According to PET-OMat-S+D3(BJ) (machine-learned potential), a two-dimensional crystal of SnSO<sub>4</sub> (tin(II) sulfate) (biaxially strained in plane by +0.5%) has an E<sub>strained</sub> − E<sub>unstrained</sub> of 0.071 meV atom⁻¹ and a mean normal membrane stress (tension positive) of 0.068 N/m.
At the PBE level, Pt<sub>3</sub>Ga<sub>2</sub>Sn<sub>2</sub> (Cm, #8) shows a mean first-shell distance ⟨R⟩ for the Pt site of 2.792 Å.
According to SevenNet-0 (machine-learned potential), La<sub>3</sub>FeAl<sub>2</sub>O<sub>9</sub> (P4/mmm, #123) (under biaxial strain of -1% in the (110) plane) has an E<sub>strained</sub> − E<sub>unstrained</sub> of 2.548 meV atom⁻¹ and a mean in-plane stress σ<sub>∥</sub> (positive = tensile) of -3.596 GPa.
According to r2SCAN, Bi<sub>2</sub>TaSbO<sub>8</sub> (Immm, #71) has a lattice parameter a of 6.529 Å, a unit-cell parameter b of 7.156 Å, a lattice parameter c of 7.316 Å, a ρ of 8.245 g cm⁻³ and a nearest-neighbor distance averaged over all atoms of 2.036 Å.
According to LDA, LuAlO<sub>3</sub> (lutetium orthoaluminate) (R3c, #161) (under biaxial strain of +1.6% in the (0001) plane) has a hole effective mass (harmonic mean over directions) of 0.880 m₀, an E<sub>strained</sub> − E<sub>unstrained</sub> of 7.540 meV atom⁻¹ and a mean in-plane stress σ<sub>∥</sub> (positive = tensile) of 7.845 GPa.
At the PBEsol level, fluorite-type lutetium dihydride (Fm-3m, #225) (under biaxial strain of +0.5% in the (111) plane) shows an atomic volume of 10.3 Å3/atom. In the lab, unstrained LuH2 (Fm-3m) shows a volume of 10.62 Å³/atom (diffraction).
At the rVV10 level, NaMgGa8 (C2/m) shows a calculated energy band gap of 0.00 eV.
At the PBE level, CoAl<sub>2</sub> (P-3m1, #164) shows a lattice parameter a of 2.785 Å, a lattice parameter c of 6.116 Å, a ρ of 4.565 g cm⁻³ and a nearest-neighbor distance averaged over all atoms of 2.456 Å.